{"formula": "MgHfPtZn", "sg": "F-43m", "xc": "optB86b-vdW", "remark": "without LO-TO splitting", "highest Γ-point phonon frequency [cm⁻¹]": 268}
{"formula": "Ta₂W₄Mo", "sg": "R-3m", "case": "-0.8% uniaxial strain along [0001]", "xc": "EAM (force field)", "remark": "without LO-TO splitting", "highest Γ-point phonon frequency [cm⁻¹]": 219}
{"formula": "Ga₃AlBSb₅", "sg": "Imm2", "xc": "PBEsol", "remark": "without LO-TO splitting", "highest Γ-point phonon frequency [cm⁻¹]": 472}
{"formula": "SiO₂", "sg": "P6₃22", "case": "+0.8% uniaxial strain along [0001]", "xc": "AM05", "remark": "without LO-TO splitting", "highest Γ-point phonon frequency [cm⁻¹]": 1218, "experimental value": "unstrained SiO2 (rutile (stishovite), P42/mnm): highest zone-centre phonon 967 cm⁻¹ (Raman scattering)"}